## trigonal InPO4 (P3121, No. 152), [1-100]–[11-20] shear strain: +4.5%
r²SCAN results
average nearest-neighbour interatomic distance: 1.619 Å
minimum distance from In to its nearest neighbors: 2.029 Å
maximum first-shell bond length around indium: 2.065 Å

## trigonal SrZn2As2 (P-3m1, No. 164)
DFT-LDA results
heat of formation: -0.67 eV per atom

## Pt2PdNiSi4 (Pm), +0.75% biaxial strain in the (001) plane
r²SCAN results
calculated E_g: 0.00 eV

## orthorhombic Ta2W3CN4 (Amm2, No. 38), uniaxial [001] strain of +0.5%
GGA-PBEsol results
unit cell dimension a: 2.849 Å
cell length b: 2.890 Å
length of lattice vector c: 25.18 Å
mass density: 15.72 g/cm^3
average nearest-neighbour interatomic distance: 2.193 Å
minimum distance from C to its nearest neighbors: 2.194 Å

## GaAl2 (P-3m1), +2.4% biaxial strain in the (0001) plane, other dimensions held
r²SCAN results
average DOS within approximately ±0.2 eV of the Fermi level: 0.366 states/eV per atom
average Fermi velocity: 14.42 10⁵ m/s
E_strained − E_unstrained: 10.01 meV atom⁻¹
⟨σ_∥⟩ (tension positive): 3.481 GPa

## Mo4Cr4CN7 (P3m1), +2.4% biaxial strain in the (0001) plane
GGA-PBEsol results
remark: doubtful
average DOS within approximately ±0.4 eV of the Fermi level: 0.614 states/eV per atom

## zinc-blende BeSe (F-43m)
DFT-LDA results
remark: without LO-TO splitting
highest-frequency Γ mode without LO–TO splitting: 524 cm-1
measured: BeSe (F-43m): highest zone-centre phonon = 501 cm⁻¹ (film, Raman scattering)

## orthorhombic InGa2AuSb4 (Pmm2, No. 25)
r²SCAN results
volume: 30.3 Å^3/atom

## rhombohedral ScCdInO4 (R3m, No. 160), (11-20) plane strained biaxially by -3%
GGA-PBE results
hole eff. mass (directional harmonic avg.): 1.730 mₑ
E_strained − E_unstrained: 11.77 meV atom⁻¹
⟨σ_∥⟩ (tension positive): -4.343 GPa

## rhombohedral Ni3Cu3Al2 (R-3m, No. 166), in the Ni3Cu3Sn2 lattice
DFT-LDA results
calculated E_g: 0.00 eV

## tetragonal NbP (I41md, No. 109), uniaxially strained by +3% along [001], zero transverse strain
GGA-PBE results
lowest ω_opt(Γ) (< 0 if imaginary): 173.3 cm-1

## NaCl-type InAs, (111) plane strained biaxially by +1.6%
PBEsol+SOC results
average DOS within approximately ±0.2 eV of the Fermi level: 0.570 states/eV per atom
average Fermi velocity: 8.131 10⁵ m/s

## rhombohedral LiNCO (R3m, No. 160)
GGA-PBEsol results
calculated smallest valence-to-conduction band gap at the same k-point: 4.808 eV

## orthorhombic Nb2O5 (Pmmn, No. 59)
DFT-LDA results
calculated E_g: 2.13 eV
measured: Nb2O5 (phase not stated): band gap = 3.4 eV (approximate)

## monoclinic TaNbMoSi6 (P2, No. 3), uniaxial [001] strain of -1%
PET-MAD-S 1.6 (machine-learned potential) results
volume: 13.9 Å^3/atom

## trigonal PbCdTe2 (P3m1, No. 156), P = 2 GPa
DFT-LDA results
volume: 35.6 Å^3/atom

## B2 MgAg, (111) plane strained biaxially by +0.75%
EAM (force field) results
volume: 19.9 Å^3/atom
measured: unstrained MgAg (Pm-3m): volume = 18.00 Å³/atom (diffraction)

## tetragonal SrPbHf2O6 (P4/mmm, No. 123)
SevenNet-0 (machine-learned potential) results
G_VRH: 87.37 GPa
Hill-averaged Young's modulus: 223.2 GPa
elastic stiffness constant C11: 323.9 GPa
elastic stiffness constant C12: 89.49 GPa
elastic stiffness constant C13: 88.98 GPa
elastic stiffness constant C33: 322.8 GPa

## orthorhombic MgZn7O8 (Amm2, No. 38)
r²SCAN results
heat of formation: -1.78 eV per atom

## tetragonal FePtNi6 (P4/mmm, No. 123), (110) plane strained biaxially by -1%
GGA-PBEsol results
ε_⊥ (normal to the (110) plane): 0.770 %

## CaF2-type Si2Ni
r²SCAN results
volume: 13.1 Å^3/atom
measured: volume = 13.17 Å³/atom (diffraction)

## monoclinic In3GaAs2Sb2 (Cm, No. 8)
WC results
volume: 29.7 Å^3/atom

## monoclinic AuAgPb3 (C2, No. 5), uniaxial [001] strain of -4.5%
GGA-PBEsol results
average DOS within approximately ±0.2 eV of the Fermi level: 0.420 states/eV per atom
uniaxial normal stress (compression negative): -0.239 GPa

## rhombohedral Bi (R-3m)
PET-OMAD-S (machine-learned potential) results
volume: 34.4 Å^3/atom
measured: volume = 35.38 Å³/atom (diffraction)